With DFT-r2SCAN, we obtain for α-Ti (P63/mmc) (+0.8% biaxial strain in the (0001) plane) an ab-plane ρ × λ of 12.79 10⁻¹⁶ Ω m², a ρ_0λ along c of 10.74 10⁻¹⁶ Ω m², an energy relative to the unstrained structure of 1.503 meV per atom and an average in-plane stress (tensile positive) of 1.724 GPa.
Calculations on rocksalt LaTe (Fm-3m) with DFT-PBEsol yield an intrinsic resistivity at 300 K of 24.0 micro-ohm cm. As measured, it has a resistivity of 50 μΩ cm (NaCl type).
With PET-OMAD-S (machine-learned potential), we obtain for perovskite-type BRh3Sc an average volume per atom of 13.5 Å³ per atom. In experiments on it, the volume is 13.56 Å³/atom (diffraction).
With HSE06+D3(BJ), we obtain for BeSeTeZn (P3m1) (-0.5% biaxial strain in the (0001) plane) a computed E_gap of 2.44 eV.
With DFT-PBE, we obtain for AlRu2Ti (P4/mmm) a DOS near E_F (about ±0.2 eV) of 0.643 states/eV per atom and an average band velocity magnitude at E_F of 3.776 10⁵ m/s.
Calculations on rocksalt NY with DFT-PBEsol yield a mass density of 5.973 g/cm³, an avg. NN distance r_NN of 2.428 Å, a lattice parameter along the a axis of 4.855 Å and an avg. NN distance at the Y site (6 neighbors) of 2.428 Å. In experiments on it, the density is 5.9 g/cm³ (cubic, theoretical (fully dense) density) and a = 4.877 Å (NaCl type, 296 K).
With optB86b-vdW, we obtain for TeZn (-3.6% biaxial strain in the (001) plane, other dimensions held) a computed E_gap of 1.41 eV. As measured, unstrained TeZn (F-43m) has a band gap of 2.3 eV (bulk).
Calculations on 2H-CSi (P63mc) (-2.4% uniaxial strain along [0001]) with PET-MAD-S 1.6 (machine-learned potential) yield a directionally averaged lattice thermal conductivity κ_L at 300 K of 543.2 W m-1 K-1, a phonon thermal conductivity κ_ph in the plane normal to c at 300 K of 571.7 W m-1 K-1, a phonon thermal conductivity along the c-axis at 300 K of 486.1 W m-1 K-1 and a directionally averaged lattice thermal conductivity at 300 K without isotope scattering of 600.4 W m-1 K-1. Experiment gives unstrained CSi (6H, P63mc) a thermal conductivity of 4.9 W/(cm K) (300 K), a thermal conductivity of 4.9 W/(cm K) (in the basal plane, 298 K) and a thermal conductivity of 273 W/(m K) (single crystal, along c, 300 K, semi-insulating).
With DFT (LDA), we obtain for Heusler AlCu2Ti a DOS near E_F (about ±0.2 eV) of 0.408 states/eV per atom, an average band velocity magnitude at E_F of 5.126 10⁵ m/s, a modulus of rigidity (Hill average) of 67.42 GPa, a polycrystalline Young's modulus (Hill) of 177.6 GPa, a C11 of 202.2 GPa and a C12 of 141.2 GPa.
With rev-vdW-DF2, we obtain for MoRuSi (F-43m) a formation enthalpy of -0.18 eV/atom.
With DFT-PBE, we obtain for ordered Ta0.25Nb0.75P (C2) an average volume per atom of 16.0 Å³ per atom.
Calculations on InGa2PSb2 (I-4m2) (on the lattice of InGa2PAs2) with DFT-PBEsol (remark: doubtful: the gap is so narrow that the bands may be crossed or inverted) yield a computed direct band gap of 0.062 eV.
With DFT-PBE, we obtain for CaZn5 (P6/mmm) a DOS near E_F (about ±0.2 eV) of 0.328 states/eV per atom.
Calculations on C2MoTa (P-3m1) (on the lattice of MoVC2) with DFT-PBEsol yield an intrinsic resistivity at 300 K of 23.2 micro-ohm cm.
With DFT-PBEsol, we obtain for antifluorite Rb2S (Fm-3m) (+0.8% biaxial strain in the (001) plane) a mass density of 2.988 g/cm³, an avg. NN distance r_NN of 3.322 Å, a d_min(S–first shell) of 3.322 Å, a longest center-to-vertex distance in the S coordination polyhedron of 3.322 Å and a (001) out-of-plane strain of -0.564 %. Experimentally, unstrained Rb2S (Fm-3m) has a density of 2.913 g/cm³.
With DFT-PBEsol, we obtain for CsI (Fm-3m) an average volume per atom of 55.9 Å³ per atom. Experiment gives CsI (Pm-3m) a volume of 47.62 Å³/atom (diffraction).
Calculations on rocksalt BrLi with PET-OMAD-S (machine-learned potential) (remark: without LO-TO splitting) yield an ω_max(Γ) of 175 cm^-1. Experimentally, BrLi (Fm-3m) has a highest zone-centre phonon of 170 cm⁻¹ (film, far-infrared transmission).
Calculations on zincblende SZn (at 7.5 GPa) with DFT-PBEsol yield a computed direct band gap of 2.438 eV. When SZn (zincblende, F-43m) at ambient pressure is measured, the band gap is 3.68 eV (300 K).
With r²SCAN+D3(BJ), we obtain for ordered Mg0.5Zn0.5O (P-6m2) (-3% biaxial strain in the (0001) plane) a m_e* of 0.28 m_0.
With DFT (LDA), we obtain for ordered Cd0.5Hg0.5Te (P-4m2) an average volume per atom of 33.3 Å³ per atom.
With PET-OMAD-S (machine-learned potential), we obtain for HfBe (Cmmm) a Debye temperature from elastic constants of 362.9 K.
With DFT-PBEsol, we obtain for InAlPAs (P3m1) (+1.2% biaxial strain in the (0001) plane) an energy relative to the unstrained structure of 3.133 meV per atom and an average in-plane stress (tensile positive) of 1.732 GPa.
Calculations on Cu3Pd3Sn2 (P-6m2) with DFT-r2SCAN yield a C33 of 242.1 GPa, a C44 of 48.70 GPa, a VRH Poisson's ratio of 0.357, a longitudinal wave velocity of the polycrystalline aggregate of 4.451 km s⁻¹, a transverse sound velocity v_t of the polycrystalline aggregate of 2.100 km s⁻¹ and a Debye temperature from elastic constants of 284.2 K.
Calculations on BeSe2Zn (R3m) with DFT-PBEsol yield a bulk modulus B of 71 GPa.